First-principles data

crystal; space group; case; method; remark; computed electronic band gap [eV]; measured
4H-CSi; -; +1.6% strain applied along the [1-100] axis; HSE; -; 3.11; unstrained CSi (4H, P63mc): band gap = 3.2 eV (scanning tunnelling spectroscopy)
AgCu2La2; No. 127; -; PBE+D3; -; 0.00; -
K2TaNbO6; P4mm; +1.6% biaxial strain in the (001) plane; HSE06@PBE; -; 3.37; unstrained KTa0.5Nb0.5O3 (alloy): band gap = 3.6 eV
BiNaP2Se6; No. 4; (001) biaxial strain, ε = -0.5%; HSE06@PBE; -; 2.46; -
N3NaSi2; No. 36; -; GGA-PBEsol; -; 4.25; -
Ru; -; (10-10) biaxial strain, ε = -3%; GGA-PBEsol; -; 0.00; unstrained Ru (hexagonal, P63/mmc): band gap = 0 eV (a metal, no gap)
ordered In0.5Ga0.5Te; No. 187; -; GW (G0W0 from PBE); doubtful: the step to a band edge, which was taken from another method's bands, may not hold here; 0.78; -
ordered In0.2Ga0.4Al0.4As; No. 8; (001) biaxial strain, ε = -1%; HSE06@PBE; -; 1.55; -